rhombohedral Pb₂HfZrO₆ (R3) / r2SCAN meta-GGA / volume: 17 Å³ per atom
orthorhombic GeN (Pnnm) / r2SCAN+D3(BJ) / volume: 14 Å³ per atom
tetragonal Sn₄GeTe₅ (I4) / DFT (PBEsol) / volume: 30 Å³ per atom
monoclinic Ba₂Rh₂Si₃Ge₃ (C2) / r2SCAN meta-GGA / volume: 20 Å³ per atom
trigonal InGaPBi (P3m1) / AM05 / volume: 29 Å³ per atom
tetragonal YPtAu₂ (I4/mmm) / r2SCAN meta-GGA / volume: 19 Å³ per atom
alpha-cristobalite SiO₂ / non-SCC DFTB (tight binding) / volume: 14 Å³ per atom; vs experimental value: volume = 14.36 Å³/atom (301 K, diffraction)
trigonal CdZn₂S₂Se (P3m1) / PET-MAD-S 1.6 (machine-learned potential) / volume: 23 Å³ per atom
Sc5In3N8 (Pmmm) / PET-OMAD-S (machine-learned potential) / volume: 12 Å³ per atom
cubic Mg₃ZnO₄ (P4̄3m) / WC / volume: 12 Å³ per atom
orthorhombic CaO₃ (Aea2), +0.5% (001) biaxial strain / r2SCAN meta-GGA / volume: 12 Å³ per atom
tetragonal AlGaN₂ (P4/mmm), 1/1 SL / r2SCAN meta-GGA / volume: 9 Å³ per atom